Calculations on L12 Pd3Sn with AM05 (remark: without LO-TO splitting) yield a top optical phonon of 208 cm⁻¹. Calculations on D022-MgAl3 (I4/mmm, tetragonal) with DFT-HSE06 (remark: without LO-TO splitting) yield a top optical phonon of 305 cm⁻¹. Calculations on Mo2IrSi3 (P4/mmm, tetragonal) (+3% biaxial strain in (110), no Poisson relaxation) with HSE03 (remark: without LO-TO splitting) yield a top optical phonon of 335 cm⁻¹. Calculations on Au3InAl2 (P4/mmm) with PET-OMat-S (machine-learned potential) (remark: doubtful: it relaxed to a cell whose proportions differ from the given one's by over 8%; without LO-TO splitting) yield a top optical phonon of 237 cm⁻¹. With DFT-r2SCAN, we obtain for BaEu4Sc (P4/mmm, tetragonal) (remark: without LO-TO splitting) a top optical phonon of 145 cm⁻¹. With DFT-r2SCAN, we obtain for BaAg2GeSSe3 (P1, triclinic) (-2% strain applied along the [100] axis) (remark: without LO-TO splitting) a top optical phonon of 377 cm⁻¹. With DFT-PBEsol, we obtain for Mg2SiO4 (P-3m1, trigonal) (remark: without LO-TO splitting) a top optical phonon of 957 cm⁻¹. Experimentally, Mg2SiO4 (spinel, Fd-3m) has a highest zone-centre phonon of 837 cm⁻¹ (powder, micro-Raman). Calculations on CsNa2Bi (R-3m, rhombohedral) with DFT-PBEsol (remark: without LO-TO splitting) yield a top optical phonon of 164 cm⁻¹. With optB88-vdW, we obtain for β-Sn (I41/amd, tetragonal) (+1.5% strain applied along the [100] axis) (remark: without LO-TO splitting) a top optical phonon of 118 cm⁻¹. Experimentally, unstrained Sn (β-Sn, I41/amd) has a highest zone-centre phonon of 132.5 cm⁻¹ (Γ5 mode, neutron scattering). With DFT-r2SCAN, we obtain for TiRu2 (Fd-3m) (on the lattice of TiCo2) (remark: without LO-TO splitting) a top optical phonon of 524 cm⁻¹. With DFT-PBEsol, we obtain for Hf2PbN (P63/mmc) (remark: without LO-TO splitting) a top optical phonon of 529 cm⁻¹. With DFT-PBEsol, we obtain for RbKO2 (C2/c) (+1.5% uniaxial strain along [001]) (remark: without LO-TO splitting) a top optical phonon of 844 cm⁻¹.